Simulation summary

HISS run on ScGa₂Al₃ (P4̄m2, #115) finished: volume = 18.0 Å³/atom
SOGGA11 run on LaAgGa₆ (P4/mmm, #123) finished: volume = 20.8 Å³/atom
r²SCAN run on YCd₂AsO₆ (R3, #146) finished: volume = 12.1 Å³/atom
PBEsol run on silicon dioxide (I4̄2d, #122) finished: volume = 15.2 Å³/atom [measured: SiO2 (P3121): volume 12.58 Å³/atom (diffraction)]
SevenNet-0 (machine-learned potential) run on TiVIr₂O₈ (Immm, #71) finished: volume = 10.8 Å³/atom
HSE06 run on ZrRuCoAl (F4̄3m, #216) finished: volume = 14.4 Å³/atom
PET-OMAD-S (machine-learned potential) run on Mo₃WO₁₂ (P1, #1), -3% equibiaxial strain in (001) finished: volume = 12.9 Å³/atom
GAM run on Si₃GeSn₂ (P3m1, #156) finished: volume = 26.0 Å³/atom
MACE-MPA-0+D3(BJ) (machine-learned potential) run on Mg2Zn3STe4 (R3m) finished: volume = 28.3 Å³/atom
optB88-vdW run on Pt₂CoAl₃ (P4/mmm, #123) finished: volume = 13.9 Å³/atom
PBEsol run on PbMgSnS₃ (P3m1, #156) finished: volume = 22.4 Å³/atom
PBEsol run on Y2Ag2Ga (Cmmm) finished: volume = 21.5 Å³/atom
optB88-vdW run on La2AgSi (Fm-3m) finished: volume = 26.6 Å³/atom
MACE-MPA-0 (machine-learned potential) run on Eu2HfZrP4 (P2/m) (remark: not the ground state) finished: volume = 21.7 Å³/atom
vdW-DF3-opt1 run on VW₂ (I4/mmm, #139) finished: volume = 14.8 Å³/atom
r²SCAN run on beta-beryllia, -1.2% equibiaxial strain in (100) finished: volume = 7.0 Å³/atom [measured: unstrained BeO (P42/mnm): volume 6.97 Å³/atom (diffraction)]